At the PW91 level, rhombohedral Hf2ZnMgO6 (space group R3, #146) shows a calculated smallest direct gap of 4.663 eV.

According to LDA, SiGe7 (space group P-43m) has a calculated smallest direct gap of 0.354 eV.

According to HSE06@PBE, In2Al5PAs6 (space group Cm) (+3.6% shear strain between [100] and [010]) has a calculated smallest direct gap of 1.876 eV.

At the PBEsol level, inverse spinel MgGa2O4 (space group Imma) shows a calculated smallest direct gap of 2.638 eV.

According to GW (G₀W₀@PBE), gamma-LiBO2 (-0.5% uniaxial strain along [001]) has a calculated smallest direct gap of 9.995 eV. Experiment gives unstrained LiBO2 (P21/c) an optical gap of 7.56 eV (vacuum-UV transmission cutoff).

At the HSEsol level, a nanosheet of ZrSe2 shows a calculated smallest direct gap of 1.887 eV.

At the LDA level, trigonal Al4SbAs3 (space group P3m1, #156) (on the lattice of Ga4SbAs3) shows a calculated smallest direct gap of 0.699 eV.

At the r²SCAN level, γ-HMnO2 (space group P21/c, #14) (+2.25% shear strain between [100] and [010]) (remark: doubtful: the k-points may have missed a band edge, or a crossing of bands) shows a calculated smallest direct gap of 1.400 eV.

According to GW (G₀W₀@PBE), zinc-blende GaP (space group F-43m) has a calculated smallest direct gap of 2.314 eV. When it is measured, the smallest direct gap is 2.78 eV (zincblende, 300 K, at zone centre).

According to HSE06@PBE, rhombohedral Ga2TeSe (space group R3m, #160) has a calculated smallest direct gap of 0.739 eV. In experiments on GaTe0.5Se0.5 (alloy, monoclinic, C2/m), the band gap is 1.8 eV (nanostructure, photoluminescence).

At the HSE06@PBE level, tetragonal MgKCsSe2 (space group P-4m2, #115) (at 1.5 GPa) shows a calculated smallest direct gap of 2.864 eV.

According to PBE, cubic Ga3AlP4 (space group P-43m, #215) has a calculated smallest direct gap of 1.755 eV.

According to GW (G₀W₀@PBE), orthorhombic FeSe2 (-1.5% uniaxial strain along [001]) (remark: doubtful) has a calculated smallest direct gap of 0.770 eV.

At the r²SCAN+rVV10 level, a nanosheet of ZnSn3O4 (+4.5% biaxial strain in its plane) shows a calculated smallest direct gap of 2.920 eV.

According to PBE0, monoclinic Ti3Se2O4 (space group C2, #5) has a calculated smallest direct gap of 3.070 eV.

According to GW (G₀W₀@PBE), monoclinic Ge4SSe3 (space group Pm, #6) has a calculated smallest direct gap of 1.322 eV.